Within WC, LaCu2In (Fm-3m) (-1.5% strain applied along the [111] axis) is found to have a lowest ω_opt(Γ) (< 0 if imaginary) of 104.1 cm^-1.

Within r2SCAN+rVV10, WTe3O12 (Pmm2) is found to have a cell volume per atom of 11.4 Å³ per atom.

BiFeAl2O6 (R3) was studied in PET-OMat-S (machine-learned potential) (remark: not the ground state), where its C44 equals 73.91 GPa, its Voigt-Reuss-Hill Poisson ratio ν_VRH equals 0.276, its vL (polycrystal) equals 6.554 km s⁻¹, its transverse sound velocity vt of the polycrystalline aggregate equals 3.647 km s⁻¹ and its Debye temperature from elastic constants equals 551.1 K.

Within PET-OMat-S (machine-learned potential), NiMo (P4/mmm) is found to have a C44 of 147.7 GPa.

Within TPSS, InSbS3 (C2/m) is found to have a conduction-band effective mass of 0.37 m_e.

Within PBEsol, 21R-SiC (R3m) (+0.8% biaxial strain in the (10-10) plane) is found to have a cell volume per atom of 10.5 Å³ per atom. In the lab, unstrained SiC (P3m1) shows a volume of 10.34 Å³/atom (diffraction).

RuCuBC (Amm2) (constrained to the CoCuBC lattice) was studied in PBEsol, where its average nearest-neighbour interatomic distance equals 1.841 Å and its average Ru-site bond length (7 nearest neighbors) equals 2.197 Å.

Ba2TiSnO6 (P4/mmm) (+0.5% biaxial strain in the (001) plane) was studied in PBE, where its elastic strain energy equals 0.514 meV atom⁻¹ and its half-trace of the in-plane stress tensor (compression negative) equals 1.395 GPa.

Within LDA, Ni3GeSi2 (Pm) (-2% strain applied along the [001] axis) is found to have a cell volume per atom of 11.5 Å³ per atom.

Mg3Cu5 (C222) was studied in PBE (remark: doubtful: it includes the strain energy of another functional's geometry), where its E_f equals -0.03 eV per atom.

Ca5Ni2VO10 (I4/mmm) was studied in r2SCAN, where its calculated k-mesh bandgap (can be wider than the actual bandgap, values under 0.1 eV given as 0) equals 0.00 eV.

CsGeBrI2 (Pmm2) was studied in PBEsol, where its hole effective mass mh* harmonically averaged over directions equals 0.069 m_e.

Within PET-OMAD-S (machine-learned potential), Ge7C (C2/m) ((001)-plane biaxial strain: +1.5%) is found to have an elastic strain energy of 4.389 meV atom⁻¹ and a half-trace of the in-plane stress tensor (compression negative) of 2.383 GPa.

Sr2ScNbO6 (P4/mmm) was studied in SevenNet-0 (machine-learned potential), where its C44 equals 58.18 GPa, its Voigt-Reuss-Hill Poisson ratio ν_VRH equals 0.274, its vL (polycrystal) equals 7.100 km s⁻¹, its transverse sound velocity vt of the polycrystalline aggregate equals 3.959 km s⁻¹ and its Debye temperature from elastic constants equals 547.4 K.

ordered Sc0.8Al0.2N (R-3m) ((0001)-plane biaxial strain: +1%) was studied in PBE, where its perpendicular strain ε⊥ along the (0001) normal equals -0.393 %.

Within PBE, ordered Hf0.25Zr0.75SO (Cmmm) is found to have a cell volume per atom of 17.3 Å³ per atom.

Cs2S (P42/mnm) was studied in rev-vdW-DF2, where its cell volume per atom equals 53.4 Å³ per atom. When Cs2S (Pnma) is measured, the volume is 39.93 Å³/atom (diffraction).

Within r2SCAN, BaNi2AsSb (I4mm) (+3% uniaxial strain along [001]) is found to have a density of states within about 0.2 eV of the Fermi energy of 0.680 states/eV per atom.

Within PBEsol, Hf3Ti2NbN6 (Amm2) (+1.5% strain applied along the [100] axis) is found to have a unit-cell parameter a of 4.473 Å, a lattice parameter b of 4.397 Å, a lattice parameter c of 13.19 Å, a mass density of 10.34 g/cc, an average nearest-neighbour interatomic distance of 2.142 Å and a d_min(Ti–first shell) of 2.133 Å.

titanium (Ti) (Im-3m) was studied in LDA, where its density of states within about 0.2 eV of the Fermi energy equals 2.139 states/eV per atom and its mean Fermi velocity ⟨vF⟩ equals 3.142 10⁵ m/s.

Within PET-MAD-S 1.6 (machine-learned potential), LuNi2Si2 (I4/mmm) ((001)-plane biaxial strain: -2%) is found to have a lowest ω_opt(Γ) (< 0 if imaginary) of 133.7 cm^-1.

A freestanding sheet of Hf3Se5S (biaxial in-plane strain ε = +2.4%) was studied in TPSS, where its hole effective mass mh* harmonically averaged over directions equals 0.212 m_e.

Sr2MnCoO6 (Fm-3m) was studied in SevenNet-l3i5 (machine-learned potential), where its cell volume per atom equals 11.8 Å³ per atom.

Within PBEsol, Ag2NiSn (P4/nmm) ((110)-plane biaxial strain: +3%) (remark: doubtful) is found to have an elastic strain energy of 11.75 meV atom⁻¹.

Within PBEsol, WMoCoB2 (Cmmm) is found to have a mass density of 11.80 g/cc, an average nearest-neighbour interatomic distance of 2.101 Å, a unit-cell parameter a of 7.942 Å, a lattice parameter b of 7.976 Å, a lattice parameter c of 3.202 Å and an average Co-site bond length (4 nearest neighbors) of 2.262 Å.

Sr2MgReO6 (Fm-3m) was studied in SCAN (remark: doubtful: the smearing may have much effect on the result), where its density of states within about 0.2 eV of the Fermi energy equals 0.492 states/eV per atom and its largest single-site spin moment (m_max) equals 0.000 μ_B.

ordered BaMo0.5W0.5O4 (I-4) was studied in PBE, where its E_f equals -2.62 eV per atom.

Within r2SCAN+rVV10, ordered Sn0.25Ge0.25Si0.5O2 (C2) (-1.6% strain applied along the [100] axis) is found to have a calculated Eg^dir of 3.991 eV.

Within MS2, InGaNAs (R3m) is found to have a density of states within about 0.2 eV of the Fermi energy of 0.318 states/eV per atom.

CaIrO3-type Ga2O3 (Cmcm) was studied in PBEsol, where its mass density equals 6.714 g/cc, its average nearest-neighbour interatomic distance equals 1.961 Å, its unit-cell parameter a equals 2.794 Å, its lattice parameter b equals 9.288 Å, its lattice parameter c equals 7.146 Å and its min. NN distance for Ga equals 1.948 Å. In the lab, Ga2O3 (α, R-3c) shows a density of 6.4 g/cm³.

Within MACE-MPA-0+D3(BJ) (machine-learned potential), ordered In0.2Ga0.4Al0.4N (R3m) (+1.5% strain applied along the [1-100] axis) is found to have an elastic strain energy of 1.974 meV atom⁻¹ and a uniaxial stress (+ tensile, − compressive) of 3.658 GPa.

ordered SrHf0.5Ti0.5O3 (P4/mbm) was studied in PBEsol (remark: doubtful), where its hole effective mass mh* harmonically averaged over directions equals 1.737 m_e.